Calculated properties

* ZnCr2O2Se2 (space group Cm): r2SCAN maximum local spin moment 2.583 μ_B
* Ba2CuWO6 (space group I4/m): PBE (remark: doubtful) maximum local spin moment 0.580 μ_B
* Cd3S2Se (space group P3m1), Mn substituting for Cd (site 5 of 6), 1 in 18: LDA maximum local spin moment 4.604 μ_B
* VP2O7 (space group P2_1): PBE+U maximum local spin moment 1.015 μ_B
* cubic caesium lithium molybdate, Pb_Li center, substituted fraction x = 1/4: revPBE maximum local spin moment 0.139 μ_B
* rhombohedral lanthanum orthochromite: vdW-DF maximum local spin moment 2.601 μ_B; vs expt.: LaCrO3 (Pnma): ordered moment = 2.45 μB (for Cr, 4.2 K)
* DyNbO4 (space group P2/c): PBEsol maximum local spin moment 4.860 μ_B
* LaFeO3 (space group Pm-3m): HSEsol maximum local spin moment 3.927 μ_B; vs expt.: LaFeO3 (Pnma): ordered moment = 4.65 μB (for Fe, 43 K, neutron powder diffraction)
* CrFeO3 (space group R-3): r2SCAN maximum local spin moment 3.766 μ_B
* NaCrSe2 (space group R-3m): HSEsol maximum local spin moment 3.249 μ_B; vs expt.: ordered moment = 2.3 μB (for Cr, neutron diffraction)
* cerium hexaboride(111) slab (space group Pm-3m), 7.1 Å thick layer: LDA maximum local spin moment 0.430 μ_B
* rutile-type manganous fluoride: r2SCAN maximum local spin moment 4.604 μ_B; vs expt.: ordered moment = 5 μB (rutile, for Mn)